## theta-tantalum(III) nitride
HSE03 results
volume per atom: 10.7 Å^3/atom
measured: volume = 10.78 Å³/atom (diffraction)

## TaSe₅ (Cmcm), at a pressure of 1.5 GPa
HSE06+D3(BJ) results
volume per atom: 22.2 Å^3/atom

## Mg₂Si (dimagnesium silicide) (Pnma), at a pressure of 8 GPa
MACE-MPA-0 (machine-learned potential) results
volume per atom: 17.5 Å^3/atom
measured: Mg2Si (Fm-3m) at ambient pressure: volume = 21.34 Å³/atom (diffraction)

## Ag₄InSn₂Sb (Pmm2)
DFT-HSE06 results
remark: doubtful: it relaxed to a cell whose proportions differ from the given one's by over 8%
volume per atom: 22.1 Å^3/atom

## ordered Ta₀.₅Nb₀.₅RuCu₂ (Pmm2), uniaxial strain ε = +1% along [001]
DFT-PBEsol results
volume per atom: 13.5 Å^3/atom

## HgSiSe (P3m1), at a pressure of 3 GPa
WC results
volume per atom: 20.3 Å^3/atom

## InGaS₃ (Cmc2₁), (010) biaxial strain, ε = +1.2%
r2SCAN+D3(BJ) results
volume per atom: 22.6 Å^3/atom

## WMo₂VSe₈ (P3m1)
HSE06+D3(BJ) results
volume per atom: 18.8 Å^3/atom

## Li₇NbO₆ (R3)
DFT-PBEsol results
volume per atom: 9.1 Å^3/atom

## Au₂In₃Sn₂ (I4mm)
DFT-PBEsol results
volume per atom: 22.7 Å^3/atom

## KAuSe (Cmcm)
PET-MAD-S 1.6 (machine-learned potential) results
volume per atom: 30.4 Å^3/atom
measured: volume = 29.27 Å³/atom (diffraction)

## Pt₄CuAl₃ (P2/m)
EAM (force field) results
remark: doubtful: it relaxed to a cell whose proportions differ from the given one's by over 8%
volume per atom: 14.6 Å^3/atom

## Ni₃Au₄ (I4/mmm), non-spin-polarized
DFT-PBEsol results
volume per atom: 14.1 Å^3/atom

## ordered MgS₀.₂₅Se₀.₅Te₀.₂₅ (C222), uniaxial strain ε = +1.6% along [001]
DFT-r2SCAN results
volume per atom: 27.0 Å^3/atom

## Na₂Mn₃Cl₈ (R-3m), ferromagnetic alignment
DFT-r2SCAN results
volume per atom: 24.0 Å^3/atom
measured: Na2Mn3Cl8 (R-3m): volume = 24.19 Å³/atom (diffraction)

## K₂VFCl₄ (P4/mmm)
rSCAN results
volume per atom: 25.5 Å^3/atom

## TaHf7N4 (P3m1), -0.8% biaxial strain in the (0001) plane
DFT-r2SCAN results
volume per atom: 15.0 Å^3/atom

## BaYLiSe₃ (Cmcm)
DFT-r2SCAN results
volume per atom: 26.6 Å^3/atom

## HgSb2SeSCl2 (Cm), -1% biaxial strain in the (100) plane
DFT-HSE06 results
volume per atom: 30.9 Å^3/atom

## IrNiCoCu (P3m1)
SevenNet-l3i5 (machine-learned potential) results
volume per atom: 12.3 Å^3/atom

## Ti₃Fe₈Al (P3m1)
DFT-PBEsol results
volume per atom: 11.8 Å^3/atom

## Pd₅AuBi₄ (Immm), at a pressure of 4 GPa
DFT-PBEsol results
volume per atom: 20.0 Å^3/atom

## Zr₃Co₄Ge₄ (Immm)
DFT-r2SCAN results
volume per atom: 14.8 Å^3/atom

## Y₃AuIn₅ (P-62m)
DFT-HSE06 results
volume per atom: 24.6 Å^3/atom

## ordered Hf₀.₈Zr₀.₂S₁.₆Te₀.₄ (P3m1)
r2SCAN+rVV10 results
volume per atom: 24.0 Å^3/atom

## C54 RuAl₂, uniaxial strain ε = +1.2% along [010]
DFT-r2SCAN results
volume per atom: 13.9 Å^3/atom

## ordered Mg₀.₅Zn₀.₅O (I-42d), (001) biaxial strain, ε = -0.75%
DFT (LDA) results
volume per atom: 11.5 Å^3/atom

## ZrRuCoAl (F-43m)
DFT-PBEsol results
volume per atom: 14.3 Å^3/atom

## TiGe (P6₃/mmc)
DFT-PBEsol results
volume per atom: 20.9 Å^3/atom

## ordered Cd₀.₂₅Hg₀.₂₅Zn₀.₅Te (Amm2), Cm-ordered, unlike-pair fraction 46%
Stillinger-Weber (force field) results
volume per atom: 31.0 Å^3/atom

## ordered Sr₀.₅Ca₀.₅PtAl₃ (Amm2)
r2SCAN+rVV10 results
volume per atom: 20.0 Å^3/atom

## Fe3N2 (I4/mmm), no spin
DFT-PBEsol results
volume per atom: 8.6 Å^3/atom